How well do first-principles methods describe Sr3V2O8 (R-3m)?

Volume
- experiment: 14.10 Å³/atom (diffraction)
- calculated, revTPSS: 14.22 Å³/atom
- calculated, r2SCAN+D3(BJ)-ATM: 13.91 Å³/atom
- calculated, PBE+U: 14.73 Å³/atom
- calculated, rev-vdW-DF2: 14.16 Å³/atom
- calculated, PBE: 14.5 Å³/atom
- calculated, HSE06: 14.18 Å³/atom
- calculated, r2SCAN: 14.06 Å³/atom
- calculated, r2SCAN+rVV10: 13.85 Å³/atom
- calculated, PBEsol: 13.81 Å³/atom
- calculated, LDA: 13.34 Å³/atom
- calculated, MACE-MPA-0 (machine-learned potential): 14.7 Å³/atom
- calculated, PBE0: 14.09 Å³/atom
- calculated, HSEsol: 13.62 Å³/atom
- calculated, revPBE0: 14.44 Å³/atom